crystal; symmetry; functional; average volume per atom [Å³ per atom]; experiment
Nb6Mo5Ti; No. 71; r²SCAN; 17; -
Co2PtNi4; No. 44; PET-OMat-S (machine-learned potential); 12; -
Ba2HfTiS6; P4mm; TM; 23; -
WPd2Pt; No. 69; MACE-MPA-0 (machine-learned potential); 15; -
Si2CSn; No. 10; PET-OMat-S (machine-learned potential); 19; -
Pb3ZnSTe2Se; No. 6; PET-OMAD-S (machine-learned potential); 30; -
RuSbP; No. 31; SevenNet-0 (machine-learned potential); 18; -
ordered Ge0.5Sn0.5Se0.25S0.25Te0.5; No. 6; GGA-PBEsol; 26; -
Y5S6; No. 12; GGA-PBEsol; 22; -
Ga2SnI6; No. 146; r²SCAN+D3(BJ); 41; -
Fe2Co; No. 139; r²SCAN; 12; -
Ge5Te6; No. 12; GGA-PBEsol; 26; -
ZnCu; Fd-3m; r²SCAN+SOC; 12; ZnCu (Pm-3m): volume 12.77 Å³/atom (diffraction)
ordered AgSbSe0.5S2.5; No. 8; AM05; 25; -
PbCdSn2Se4; No. 47; N12-SX; 27; -
dilithium peroxide; No. 62; MACE-MPA-0 (machine-learned potential); 9; LiO (P63/mmc): volume 8.37 Å³/atom (diffraction)
AgGaP2Se6; No. 163; optPBE-vdW; 25; volume 23.44 Å³/atom (diffraction)
Ta2AlO6; No. 136; GGA-PBEsol; 11; -
GaBiO4; No. 65; MACE-MPA-0 (machine-learned potential); 12; -
MnFe3Ni; No. 160; PET-OMat-S (machine-learned potential); 11; -
Ag4SbSe4; No. 12; GGA-PBEsol; 23; -
InLaSe3; No. 11; GGA-PBEsol; 29; -
ScInZnSe3; No. 11; r²SCAN; 26; -
PbSnO3; I4/mcm; optB88-vdW; 14; PbSnO3 (Fd-3m): volume 15.39 Å³/atom (diffraction)